According to PBE0@PBE, cubic K2SnCl6 (Fm-3m) has a computed Eg of 4.57 eV.

According to r2SCAN meta-GGA, B6N5As (Cm) has a shortest As nearest-neighbour distance of 1.860 angstrom and a longest As–neighbour distance in the first coordination sphere of 1.910 angstrom.

At the PET-OMAD-S (machine-learned potential) level, Ta3Al2C3Si2 (R3m) shows a formation energy per atom of -0.35 eV per atom.

At the DFT (PBEsol) level, LiPd (P-6m2) shows a lowest ω_opt(Γ) (< 0 if imaginary) of 191.8 1/cm.

At the DFT (PBE) level, Ni4GeSi3 (Pm) shows a formation energy per atom of -0.42 eV per atom.

At the PBE+U level, LiTl2CrF6 (Fm-3m) shows a formation energy per atom of -2.70 eV per atom.

According to PET-OMAD-S (machine-learned potential), In3Ga2P3As2 (Imm2) has a mean atomic volume of 24.3 Å^3/atom.

At the rVV10 level, orthorhombic FeSe (Cmme) (+1.5% biaxial strain parallel to (001), zero out-of-plane strain) shows a total magnetic moment per atom of 0.00 μB/atom.

According to DFT (PBE), AlSb (Cmcm) (ε_[010] = -1.5%, uniaxial) (remark: without LO-TO splitting) has a top zone-centre optical mode of 243 1/cm. When unstrained AlSb (F-43m) is measured, the highest zone-centre phonon is 319 cm⁻¹ (infrared reststrahlen reflectivity).

According to DFT (PBEsol), an isolated sheet of GaTe (biaxial in-plane strain ε = -1%) has a computed Eg of 1.57 eV.

At the DFT (PBE) level, HfCoGe2Si2 (R3m) shows a computed Eg of 0.00 eV.

At the PET-OMat-S (machine-learned potential) level, RuRh (P2/m) shows a mean atomic volume of 13.9 Å^3/atom.